Calculations on delta-MoN (space group P63mc) with r²SCAN+rVV10 yield a volume per atom of 10.0 Å^3/atom. Experiment gives it a volume of 10.01 Å³/atom (diffraction).
With DFT-r2SCAN, we obtain for ZrNi2B2C (space group P4/nmm) a volume per atom of 10.1 Å^3/atom.
Calculations on C17H50Br (space group P1) with r²SCAN+rVV10 yield a volume per atom of 9.1 Å^3/atom.
Calculations on ordered Hg0.5Zn0.5Te (space group I-42d) with DFT-HSE06 yield a volume per atom of 31.9 Å^3/atom.
Calculations on Nb2CH (space group P3m1) with DFT-r2SCAN yield a volume per atom of 11.2 Å^3/atom.
Calculations on Sr3CaHf4O12 (space group Pm) with DFT-HSE06 yield a volume per atom of 13.4 Å^3/atom.
Calculations on Ti7Ta4O24 (space group Pmmm) with r²SCANh yield a volume per atom of 11.0 Å^3/atom.
Calculations on SmAc3Be4O10 (space group P1) with DFT-r2SCAN yield a volume per atom of 11.9 Å^3/atom.